Computed values

YAlN2 (#156) by SevenNet-0 (machine-learned potential) → compression modulus 117 GPa
MoS2, sheet, +3% uniaxial strain along a shortest lattice vector, other dimensions held by revPBE → IP 5.73 eV
ordered W0.5Mo0.5Se2 (#164), +3% biaxial strain in the (0001) plane by DFT-LDA → calculated electronic band gap 0.59 eV [observed: W0.5Mo0.5Se2 (monolayer, P63/mmc): optical gap 1.57 eV (monolayer, 300 K, photoluminescence)]
ordered In0.8Al0.2P (#44) by DFT (PBEsol) → hole effective mass (harmonic mean over directions) 0.165 m0